Formula; Symmetry; System; Functional; Remark; Result; measured
W2NbB4 (1 1 0) surface; Immm; -; r2SCAN; -; surface energy 2.31 J/m²; -
AlSrSiN3 (1 0 0) surface; P21; -; r2SCAN; -; surface energy 1.39 J/m²; -
MgCa2Si2O7; P-421m; -; r2SCAN; -; volume 12.7 Å³ per atom; volume 12.81 Å³/atom (diffraction)
perovskite SnCaO3; -; -; G0W0 with the Bethe-Salpeter equation (from r²SCAN); -; "energy of the lowest direct exciton by G0W0 and the Bethe-Salpeter equation 4.56 eV; calculated binding energy of the exciton that the optical gap counts 0.32 eV"; -
rhombohedral perovskite AlBiO3; -; -; HSE06; -; magnetic moment 0.00 μB per atom; -
V3Se4; C2/m; -; r²SCAN+rVV10; -; volume 19.1 Å³ per atom; volume 18.24 Å³/atom (diffraction)
PdMg11Ca; C2/m; -; r2SCAN; -; "shear modulus 20 GPa; Young's modulus 53 GPa"; -
Yb3AlO; Pm-3m; (100) surface; r2SCAN; on the YbAl side of (100), N next to Yb, H to Al and Yb; "barrier to splitting adsorbed NH3 in r2SCAN 1.05 eV; barrier to splitting gaseous NH3 in r2SCAN 0.25 eV; transition-state energy for splitting NH3 in r2SCAN 0.249 eV"; -
Ta2ZrN4; Cmcm; -; r2SCAN; -; formation energy -1.45 eV per atom; -
SrSb2; C2/m; -; r²SCAN+rVV10; -; "elongation of the equilibrium shape 1.17; flatness of the equilibrium shape 1.203; mean surface energy of the equilibrium shape 0.47 J/m²; formation energy of a 5 nm particle -0.580 eV per atom"; -
HgAg2GeTe2S2 (1 1 0) surface; Fmm2; -; r²SCAN+rVV10; -; surface energy 0.39 J/m²; -
Zr4O; R-3; (2-1-13) surface; r2SCAN; -; work function 3.61 eV; -